When Au2AlBSe4 (space group I-4, no. 82) is calculated with HSE06, the theoretical Eg is 1.30 eV.

In experiments on La2Si2O7 (P-1), the volume is 13.17 Å³/atom (diffraction). When La2Si2O7 (space group C2/m) is calculated with PBEsol, the mean atomic volume is 14.5 Å³ per atom.

When Rb4Br3I (space group Cmmm, no. 65) is calculated with r2SCAN, the static dielectric constant is 5.0.

When ZnCd4In2S8 (space group I-4m2, no. 119) is calculated with PBEsol, the mean atomic volume is 24.0 Å³ per atom.